Computed values

- dinickel germanide [P4/nmm], under biaxial strain of +2% in the (001) plane: LAK D(E) averaged from about 0.2 eV below to about 0.2 eV above E<sub>F</sub> 0.275 states/eV per atom
- MoWSi4 [P4/nmm]: WC D(E) averaged from about 0.4 eV below to about 0.4 eV above E<sub>F</sub> 0.110 states/eV per atom
- ZrFe5B2 [Immm], no spin: GGA-PBEsol atomic volume 10.3 Å³/atom
- Pu4 S3 Se1 [Pm-3m], under biaxial strain of +2.4% in the (001) plane, other dimensions fixed: HSE06 calculated electronic band gap 0.00 eV
- Co2 In3 Ni2 [R3m]: SevenNet-l3i5 (machine-learned potential) atomic volume 16.4 Å³/atom
- Al5 Ni4 Ta1 [P4/mmm]: r²SCAN D(E) averaged from about 0.2 eV below to about 0.2 eV above E<sub>F</sub> 0.379 states/eV per atom
- As1 B7 N3 P3 [Imm2]: HSE06 calculated electronic band gap 1.20 eV
- K1 Rh1 Se2 [R-3m]: PET-OMAD-S (machine-learned potential) single-crystal elastic constant C44 27.45 GPa, VRH Poisson's ratio 0.294, speed of sound (longitudinal, polycrystalline) 3.991 km s⁻¹, isotropic aggregate V<sub>S</sub> 2.157 km s⁻¹, Θ<sub>D</sub> (elastic) 255.3 K
- Ni4 Ru1 Ta1 [F-43m]: r²SCAN D(E) averaged from about 0.2 eV below to about 0.2 eV above E<sub>F</sub> 0.945 states/eV per atom, spin polarization near E<sub>F</sub> -26.02 %, Hill shear modulus 129.3 GPa, modulus of elasticity (Hill average) 331.5 GPa, single-crystal elastic constant C11 417.3 GPa, single-crystal elastic constant C12 171.1 GPa
- lithium hexafluoroantimonate [Fm-3m]: GGA-PBEsol theoretical density 3.335 g/cm3, nearest-neighbor distance averaged over all atoms 1.917 Å, unit-cell edge length a 7.848 Å, avg. NN distance at the Li site (6 neighbors) 2.022 Å
- Mg3 Ni3 P4 [P-43m]: LDA ΔH<sub>f</sub> -0.49 eV per atom
- Co1 V2 [I4/mcm]: SevenNet-0 (machine-learned potential) single-crystal elastic constant C44 57.42 GPa, VRH Poisson's ratio 0.400, speed of sound (longitudinal, polycrystalline) 6.116 km s⁻¹, isotropic aggregate V<sub>S</sub> 2.500 km s⁻¹, Θ<sub>D</sub> (elastic) 361.2 K
- Ba4 Cd1 O5 [I4/m]: GGA-PBEsol (remark: without LO-TO splitting) ω<sub>max</sub>(Γ) 337 cm⁻¹
- Al1 Ga1 N4 Y2 [C2/m]: GGA-PBEsol ΔH<sub>f</sub> -1.17 eV per atom
- distorted-rutile niobium dioxide [I4<sub>1</sub>/a]: LDA atomic volume 11.4 Å³/atom [expt.: volume = 11.72 Å³/atom (diffraction)]
- Ag1 Cu1 Se2 [P2<sub>1</sub>/c]: TASK R(589 nm) 50.38 %, real part of the complex refractive index at 589 nm 1.674, Im(ñ) at 589 nm 2.519, real part of the complex refractive index at 193 nm 2.144, Im(ñ) at 193 nm 1.701